First-principles data

With PBE, we obtain for the vanadium technetium phosphide V9Tc4P (P63/mmc, No. 194) a volume of 14.3 Å³/atom.
Calculations on vacancy-ordered double perovskite potassium iodoplatinate (Fm-3m, No. 225) with PET-OMat-S (machine-learned potential) yield a volume of 41.2 Å³/atom. In the lab, K2PtI6 (P4/mnc) shows a volume of 37.90 Å³/atom (diffraction).
Calculations on WPF (P-6m2, No. 187) with vdW-DF yield a volume of 16.3 Å³/atom.
Calculations on the strontium ruthenium arsenide SrRu2As2 (I4/mmm, No. 139) (uniaxially strained by -1% along [100]) with PBEsol yield a volume of 19.0 Å³/atom.
Calculations on 2H-WTe2 (P63/mmc) with rev-vdW-DF2 yield a volume of 26.6 Å³/atom.
Calculations on the indium gallium sulfide In3GaS4 (I-42m, No. 121) with r2SCAN yield a volume of 24.6 Å³/atom.
With vdW-DF-cx, we obtain for the manganese gold antimonide MnAuSb (F-43m, No. 216) (remark: not the ground state) a volume of 22.0 Å³/atom. In experiments on it, the volume is 21.58 Å³/atom (diffraction).
With MACE-MPA-0 (machine-learned potential), we obtain for MnFe intermetallic (Pm-3m, No. 221) (uniaxially strained by -3% along [111]) a volume of 10.8 Å³/atom.
With r2SCAN, we obtain for the strontium hafnium titanium oxide Sr3HfTi2O9 (P4/mmm, No. 123) (uniaxially strained by +2.4% along [001]) a volume of 12.8 Å³/atom.
Calculations on K3CrV2O8 (P-3m1) with PBE+U yield a volume of 15.3 Å³/atom.
With PBEsol, we obtain for TeSe3 (P4/mmm, No. 123) (uniaxially strained by -0.8% along [001]) a volume of 24.0 Å³/atom.
With r2SCAN, we obtain for D022 NbAl3 (I4/mmm) (at 6 GPa) a volume of 15.1 Å³/atom.
With PET-MAD-S 1.6 (machine-learned potential), we obtain for HfTi3N4 (R-3m) a volume of 10.1 Å³/atom.
Calculations on Zr2WSiO8 (R3m) with PET-OMat-S (machine-learned potential) yield a volume of 26.9 Å³/atom.
With r2SCAN, we obtain for the cadmium mercury sulfide CdHgS2 (P3m1, No. 156) (-3.6% isotropic strain within the (10-10) plane) a volume of 25.0 Å³/atom.
With r2SCAN, we obtain for the calcium aluminum hafnium oxide CaAl2HfO6 (P4/mmm, No. 123) a volume of 9.6 Å³/atom.